Computed values

| Compound | Symmetry | System | experiment | Method | Remark | Volume [Å³/atom] |
|---|---|---|---|---|---|---|
| tetragonal FePdCo2 | I4/mmm | +1.2% (001) biaxial strain | - | EAM (force field) | - | 12.4 |
| SiCO4 | P2 | -1.2% biaxial strain in the (010) plane | - | CHGNet 0.3.0 (machine-learned potential) | - | 9.8 |
| orthorhombic FeCoS2 | Imm2 | - | - | MACE-MPA-0 (machine-learned potential) | - | 12.6 |
| tetragonal ordered HgSe0.8Te0.2 | I-4m2 | - | - | LDA | - | 29.2 |
| tetragonal MoRuCuAl6 | I4mm | - | - | PET-OMat-S (machine-learned potential) | - | 17.2 |
| zinc blende indium(III) nitride | - | under an applied pressure of 4.5 GPa | InN (P63mc) at ambient pressure: volume = 15.39 Å³/atom (diffraction) | PBE | - | 15.5 |
| ferroelectric orthorhombic hafnium dioxide | - | - | HfO2 (P21/c): volume = 11.53 Å³/atom (diffraction) | CHGNet 0.3.0 (machine-learned potential) | - | 11.3 |
| calcite-type manganese(II) carbonate | - | - | volume = 10.32 Å³/atom (diffraction) | PBE | not the ground state | 10.5 |
| orthorhombic ordered InP0.5As0.5 | Ima2 | - | - | GFN1-xTB (tight binding) | - | 27.2 |
| Si | Ia-3 | -1.5% biaxial strain in the (001) plane | unstrained Si (Ia-3): volume = 18.26 Å³/atom (diffraction) | LDA | - | 17.3 |
| hexagonal Ta2NbN3 | P-62m | under an applied pressure of 8 GPa | - | PET-MAD-S 1.6 (machine-learned potential) | - | 11.1 |
| trigonal HgCd2S2Se | P3m1 | -1.6% (0001) biaxial strain | - | PBEsol | - | 25.6 |
| wurtzite aluminium nitride | P63mc | -0.75% (0001) biaxial strain | unstrained AlN (P63mc): volume = 10.43 Å³/atom (diffraction) | PBE+D4 | - | 10.2 |
| monoclinic GaSc2AlN4 | P2/m | - | - | PBEsol | - | 10.1 |
| cubic barium difluoride | - | - | volume = 19.86 Å³/atom (diffraction) | PET-OMAD-S (machine-learned potential) | - | 19.5 |
| orthorhombic zirconium oxide (ZrO2) | Pca21 | -1% (100) biaxial strain | unstrained ZrO2 (Pca21): volume = 11.28 Å³/atom (diffraction) | PET-OMat-S (machine-learned potential) | - | 11.4 |